Simulation summary

## Sr3HfO5 [P4/mbm, tetragonal], (210) slab
r²SCAN+rVV10 results
γ_surf: 1.20 J/m²

## CsAlO2 [C2/c, monoclinic]
DFT-r2SCAN results
weighted surface energy γ̄ (Wulff shape): 0.27 J/m²
Wulff area fraction of the main facet family: 49 %
flatness of the Wulff polyhedron: 1.18
elongation of the equilibrium crystal shape: 5.36
sphericity of the Wulff shape: 0.67
E_f of a 5 nm nanoparticle: -2.579 eV/atom

## ZnCl2 [P-3m1, trigonal]
HSE06+D3 results
cell volume per atom: 20.7 Å³/atom
experimental value: ZnCl2 (P21/c): volume 25.10 Å³/atom (diffraction)

## Mn2InN [I4/mmm, tetragonal], V_In[0], indium chemical potential at its upper limit
DFT-r2SCAN results
energy of formation: 1.19 eV